Simulation summary

Within isotropic Eliashberg theory in PBEsol, Sc2CuAl3 in R-3m is found to have a superconducting temperature by isotropic Eliashberg theory of 0.0 K.
SnLi in No. 51 was studied in r2SCAN, for the best-conducting or the mean polarisation (remark: above a zero of ε1 at 3.61 eV that is too damped to count), where its energy of the lowest plasmon for the best-conducting or the mean polarisation equals 13.53 eV.
Within r²SCAN, Rb2NaAs in P63/mmc is found to have a density of 3.11 g/cm³, an energy above competing phases of -14 meV/atom and a cohesive energy of 1.83 eV/atom.
ThCs2I6 in No. 225 (temperature: 300) was studied in PET-OMat, anharmonic (SCPH) (on a structure that the potential relaxed and DFT didn't), where its lowest static frequency in the superlattice at 300 K by SCPH in a learned potential equals -7 cm⁻¹, its static frequency of the softest mode that doubles the cell at 300 K by SCPH in a learned potential equals -6 cm⁻¹, its anharmonicity σ at 300 K by SCPH in a learned potential equals 0.42 and its vibrational free energy at 300 K by SCPH in a learned potential equals -127.2 meV per atom.
Within r2SCAN+rVV10, Ir2Ba in No. 227 is found to have a formation energy of -0.1 eV/atom.
TaTl5O5 in No. 36 was studied in r²SCAN, where its volume equals 20 Å³/atom.
NaTaB2O6 in No. 163 was studied in r²SCAN, where its volume equals 11 Å³/atom.
Ca2HfTiO6 in P21/c was studied in r2SCAN, of the electrons alone, at long wavelengths, where its refractive index equals 2.181 and its birefringence equals 0.017.
Within time-dependent LDA, WAlO4 in No. 12 is found to have a main peak of electron energy loss by TDDFT of 26.4 eV.
Within HSE, H20Si17O7F14 in No. 1 is found to have a calculated least direct gap of 4.65 eV.
Li2BeGeO4 in Pmn21 was studied in r²SCAN, where its formation energy equals -2.3 eV/atom.
PdRb4Br2 in No. 122 was studied in r2SCAN+rVV10, where its magnetic moment equals 0.0 μB/atom.
CrCdO4 in No. 141 was studied in r²SCAN, where its Fröhlich coupling α of the electrons equals 7.08, its Fröhlich coupling α of the holes equals 5.12, its binding of the holes' large polaron equals 240.9 meV, its mean energy of the longitudinal polar phonons equals 44 meV, its electronic permittivity behind the polarons equals 4.19 and its static permittivity behind the polarons equals 11.1.
Cu3KTe2 in No. 12 was studied in r2SCAN, of the electrons alone, where its refractive index equals 2.826.
Within r2SCAN+U, FeKF3 in No. 72 is found to have a volume of 14 Å³/atom. In the lab, FeKF3 (Pm-3m) shows a volume of 13.98 Å³/atom (diffraction).
Within GGA-PBEsol, TiNb3 in Cmcm is found to have a logarithmic mean energy of the phonons that couple of 14.9 meV, a London penetration depth without defects of 51 nm, a coherence length without defects of 14 nm, a spread of the superconducting gap over the Fermi surface of 17 % and a product of λ and the phonons' mean square energy of 363 meV².
Within r²SCAN, LiSbO3 in No. 161 is found to have an electronic permittivity of 3.92, a lowest optical vibration at Γ of 213 cm⁻¹, a highest vibration at Γ, with the longitudinal shift of 826 cm⁻¹, a lowest polar vibration of 215 cm⁻¹ and a static birefringence of 0.83.
Within HSE06 with spin-orbit coupling, ordered K1.5Na0.5Pb2O3 in No. 146 is found to have a band gap with spin-orbit coupling in HSE06 of 1.67 eV and an excess of the least direct gap over the band gap with spin-orbit coupling in HSE06 of 0.02 eV.
BeMg2Cl6 in No. 5 was studied in r2SCAN+rVV10, where its density equals 2.43 g/cm³ and its cohesive energy equals 3.70 eV/atom.
Within r2SCAN+rVV10, TiCdCu2Se4 in No. 111 is found to have a calculated band gap of 1.2 eV.
Within rev-vdW-DF2, GeNCl in No. 29 is found to have a formation energy of -0.5 eV/atom.
Within r²SCAN, Li2MgIr in P-43m is found to have a formation energy of -0.2 eV/atom.
Within r²SCAN, HfNi2Sb in No. 194 is found to have a resistivity at 300 K of 48 μΩ cm.
RbCl3 in Pnnm was studied in r2SCAN+rVV10, where its density equals 2.61 g/cm³, its energy above competing phases equals 24 meV/atom and its cohesive energy equals 2.47 eV/atom.
Within r2SCAN+D4, Hg2AsOF5 in No. 6 is found to have a density of 6.32 g/cm³ and an energy above competing phases of -23 meV/atom.
Within r2SCAN+rVV10, ordered Rb0.5Na0.5As in No. 20 is found to have a volume of 30 Å³/atom.
MgS3 in No. 43 was studied in r2SCAN, for one domain at 0 K, where its size of the longitudinal piezoelectric coefficient d along c equals 3.5 pC/N.
CoSrB in No. 129 was studied in r2SCAN+rVV10, where its density equals 4.55 g/cm³, its energy above competing phases equals 14 meV/atom, its cohesive energy equals 4.63 eV/atom and its states at Fermi level equals 0.22 per eV per atom.
Au3AcBa2Si3 in No. 187 was studied in r2SCAN+rVV10, where its spin polarisation of the current, negative for the minority spin equals 0.0 %, its root-mean-square Fermi velocity equals 5.18 10⁵ m/s, its lowest plasma frequency of any direction equals 0.63 eV, its resistivity times mean free path equals 21.8 10⁻¹⁶ Ω m², its resistivity times mean free path, along the best axis equals 14.9 10⁻¹⁶ Ω m² and its resistivity times mean free path, along the worst axis equals 310.5 10⁻¹⁶ Ω m².
AlBeRe2 in No. 99 was studied in r²SCAN, where its volume equals 13 Å³/atom.
Within GGA-PBE, Fe2LaP2 in No. 139 is found to have a density of 6.52 g/cm³, an energy above competing phases of -78 meV/atom, a cohesive energy of 5.21 eV/atom and a states at Fermi level of 0.80 per eV per atom.
Ga2SrBr5F in No. 19 (window: 120 400) was studied in r²SCAN, where its strongest Raman line between 120 and 400 cm⁻¹ equals 182 cm⁻¹, its scattering efficiency of the strongest Raman line between 120 and 400 cm⁻¹ equals 200.6 10⁻⁹ per cm and steradian, its scattering efficiency of all the Raman lines between 120 and 400 cm⁻¹, longitudinal ones aside equals 540.5 10⁻⁹ per cm and steradian, its share of the strongest Raman line between 120 and 400 cm⁻¹ in the spectrum's area equals 19 % and its highest vibration at Γ, without the longitudinal shift equals 496 cm⁻¹.